{"formula": "BiScCaTe2Se2", "sg": "P2/m", "xc": "PBEsol", "mass per unit volume [g/cm³]": 5.745, "mean NN distance [Å]": 2.814, "a-axis length [Å]": 7.006, "b-axis length [Å]": 4.227, "unit-cell edge length c [Å]": 7.100, "interaxial angle β in the conventional cell [deg]": 103.5}
{"formula": "Zn17Y2", "sg": "R-3m", "case": "under uniaxial strain of +2.4% in the [0001] direction, other dimensions fixed", "xc": "PBEsol", "theoretical bandgap energy [eV]": 0.00}
{"formula": "Pb3SiGe4", "sg": "P3m1", "xc": "PBE+D3(BJ)", "DOS near EF (about ±0.2 eV) [states/eV per atom]": 0.126}
{"formula": "mercury(II) sulfide", "sg": "P63mc", "case": "initial space group P63mc, form 1", "xc": "MACE-MPA-0 (machine-learned potential)", "V/N [Å3/atom]": 27.1, "lab value": "HgS (F-43m): volume 25.05 Å³/atom (diffraction)"}
{"formula": "BaNi2Al9", "sg": "P6/mmm", "xc": "PBE", "formation energy per atom [eV atom⁻¹]": -0.37}
{"formula": "TlPt2S3", "sg": "P-3m1", "xc": "HSE06@PBE", "theoretical direct band gap [eV]": 1.695}
{"formula": "tellurium", "sg": "Pm-3m", "case": "under uniaxial strain of -3% in the [110] direction, other dimensions fixed", "xc": "LDA", "DOS near EF (about ±0.2 eV) [states/eV per atom]": 0.569, "⟨vF⟩ [10⁵ m/s]": 15.36}
{"formula": "ZrFe2Si2", "sg": "I4/mmm", "xc": "PBEsol", "V/N [Å3/atom]": 13.5}
{"formula": "Sc2YN3", "sg": "P-3m1", "xc": "MACE-MPA-0 (machine-learned potential)", "bulk modulus K [GPa]": 187}
{"formula": "PdPtSi2", "sg": "Pmn21", "case": "-2% uniaxial strain parallel to [100]", "xc": "PET-MAD-S 1.6 (machine-learned potential)", "V/N [Å3/atom]": 14.8}
{"formula": "ordered CdTe0.75Se0.25", "sg": "P-43m", "xc": "PW91", "theoretical direct band gap [eV]": 0.650}
{"formula": "ordered Cd0.5Hg0.5S0.75Se0.25", "sg": "Pmm2", "xc": "Stillinger-Weber (force field)", "remark": "without LO-TO splitting", "highest Γ-point phonon frequency [cm⁻¹]": 372}